compound, space group, case, expt., functional, remark, result
Ba2PdO4, Cmmm, -, -, DFT (LDA), without LO-TO splitting, highest phonon wavenumber at q = 0 (without LO–TO splitting) 501 cm⁻¹
frankdicksonite (barium fluoride), -, C2/m starting geometry, volume = 19.86 Å³/atom (diffraction), optB88-vdW, -, volume 19.9 A^3/atom